First-principles data

| compound | space group | experimental value | method | result |
|---|---|---|---|---|
| copper | - | shear modulus 48 GPa (fcc), Young's modulus 120 GPa (hard drawn), C11 168.4 GPa (cubic, single crystal, 298 K), C12 122.1 GPa (single crystal, 298 K), C44 75 GPa (single crystal, 300 K), Poisson's ratio 0.35 (298 K) | PET-MAD-S 1.6 (machine-learned potential) | modulus of rigidity (Hill average) 44.25 GPa; Hill-averaged Young's modulus 119.4 GPa; elastic constant C11 164.2 GPa; elastic constant C12 115.8 GPa; elastic constant C44 66.26 GPa; Poisson's ratio (Voigt–Reuss–Hill average) 0.349 |
| Cd2HgZn2S5 | R3m | - | PET-MAD-S 1.6 (machine-learned potential) | modulus of rigidity (Hill average) 19.89 GPa; Hill-averaged Young's modulus 53.96 GPa; elastic constant C11 86.37 GPa; elastic constant C12 49.79 GPa; elastic constant C13 44.51 GPa; elastic constant C33 118.8 GPa |